Calculated properties

Formula  Symmetry  Case  Method  Remark  Result  observed
SnTiBr6  Fm-3m  -  GGA-PBEsol  -  volume per atom 39.0 Å³/atom  -
Pb5SnZnSe7  R3m  -  vdW-DF-C09  -  volume per atom 27.1 Å³/atom  -
C₆HfSi₂Ti₃  P3m1  +2.4% uniaxial strain along [11-20]  r²SCAN  doubtful  direction-averaged hole mass m_h (harmonic mean) 3.023 m0  -
Ba2PdAg3Ga4  P-4m2  -  WC  doubtful: it includes the strain energy of another functional's geometry  E_form -0.40 eV atom⁻¹  -
C₁₀H₈BCl₂N₂  P-1  at 1 GPa  HLE17  -  calculated band gap E_g 0.15 eV  -
Se₃SiYb₄  Pmmm  -  HSE06  doubtful: it includes the strain energy of another functional's geometry  ΔE relative to the I4/mmm configuration -21.65 meV per atom  -
post-perovskite magnesium metagermanate  -  +2% biaxial strain in the (100) plane, other dimensions held  GGA-PBEsol  -  calculated direct gap E_g,dir 2.439 eV  unstrained MgGeO3 (Pbca): optical gap 5.68 eV (polycrystal, 295 K, diffuse reflectance)
CoGaNi₂  P4/mmm  -3% biaxial strain in the (001) plane, other dimensions held  SevenNet-l3i5 (machine-learned potential)  -  lowest zone-centre optic mode frequency (negative when imaginary) 163.3 cm-1  -